Experimentally, unstrained HfN (Fm-3m) has a band gap of 0 eV (a metal, no gap). Within PBEsol, rock-salt HfN (Fm-3m) (+2% biaxial strain in the (001) plane) is found to have a computed E_gap of 0.00 eV.
Experiment gives BN (P-6m2) an optical gap of 6.04 eV (deep-UV cryogenic micro-photoluminescence of the exciton). Within HSE03, BN (boron nitride) (P-6m2) is found to have a computed E_gap of 5.43 eV.
When Si (P63/mmc) is measured, the band gap is 1.2 eV (4-layer polytype, optical transmission). Within GW (G0W0@PBE), hexagonal diamond silicon is found to have a computed E_gap of 0.95 eV.
Experiment gives SnTe (Fm-3m) a band gap of 0.3 eV (0 K). beta-tin(II) telluride was studied in WC, where its computed E_gap equals 0.00 eV.
In experiments on unstrained Ba2N (R-3m), the band gap is 0 eV (metallic, no gap). Within PBE, Ba2N (R-3m) (-1.2% biaxial strain in the (0001) plane) is found to have a computed E_gap of 0.00 eV.
As measured, unstrained NaF (Fm-3m) has a band gap of 11.5 eV (approximate). rock-salt NaF (Fm-3m) (+1% biaxial strain in the (001) plane) was studied in GW (G0W0@PBE), where its computed E_gap equals 10.46 eV.
In experiments on unstrained SiC (2H, P63mc), the band gap is 3.2 eV. Within PBE0, 2H-SiC (P63mc) (+2.25% shear strain between [0001] and [11-20]) is found to have a computed E_gap of 3.86 eV.
Experiment gives Na3Sb (hexagonal, Na3As type, P63/mmc) a band gap of 1.1 eV (n-type). hexagonal sodium antimonide (P6_3/mmc) (biaxial ε∥ = +2%, (0001) plane) was studied in PBE0@PBE, where its computed E_gap equals 1.52 eV.
AuScSn (P6_3/mmc) (with the lattice vectors of LiAuSn) was studied in PBEsol, where its computed E_gap equals 0.00 eV.
Heusler GaHfNi2 was studied in PBEsol, where its computed E_gap equals 0.00 eV.
As measured, unstrained RuAs2 (Pnnm) has an optical gap of 0.8 eV (powder, 295 K, approximate, diffuse reflectance). Within PBEsol, marcasite-type ruthenium diarsenide (Pnnm) (biaxial ε∥ = -2.25%, (100) plane) is found to have a computed E_gap of 0.26 eV.
Experimentally, unstrained RuO2 (P42/mnm) has a band gap of 0 eV (a metal, no gap). rutile-type ruthenium(IV) oxide (uniaxial strain ∥ [110]: -0.5%) was studied in r2SCAN, where its computed E_gap equals 0.00 eV.